- Bi2K3 (C2/c), (021) face: r2SCAN+rVV10 γ_surf 0.35 J/m^2
- ordered In0.9375Al0.0625Sb (Cm): r2SCANh net magnetic moment μ 0.00 μ_B/atom
- alacranite (As8S9) (P2/c), (011) face: r2SCAN+rVV10 γ_surf 0.19 J/m^2
- MgSnSb2 (I-42d): HSEsol calculated VBM–CBM gap 1.05 eV
- Al6LaNi (P4/mmm), (001) face, without spin polarization: DFT (r2SCAN) work function φ 3.24 eV
- C2N2TaZr3 (R-3m): DFT (r2SCAN) D_calc 8.74 g/cm3, ΔE vs. competing phases -3 meV atom⁻¹, cohesive energy (E_coh) 7.64 eV/atom, Fermi-level density of states 0.29 per eV per atom
- RuTmZn (Pnma): DFT (r2SCAN) (remark: 4f moments left out) net magnetic moment μ 0.00 μ_B/atom
- La8Sn5Bi (I-4), (121) surface: r2SCAN+rVV10 γ_surf 1.06 J/m^2
- Cl40PbTl24Zn7 (I-4m2), (112) face: DFT (r2SCAN) (remark: perhaps lowered by a distortion) γ_surf 0.14 J/m^2
- Br4NbRbS (C2): hybrid DFT (HSE06) calculated minimum vertical gap between the valence and conduction bands 2.83 eV
- Br3La3Si (I4_132): DFT (r2SCAN) atomic volume 33.1 Å^3/atom; vs observed: volume = 32.08 Å³/atom (diffraction)
- MgRh2Ta (P4/mmm), (103) face: DFT (r2SCAN) work function φ 4.14 eV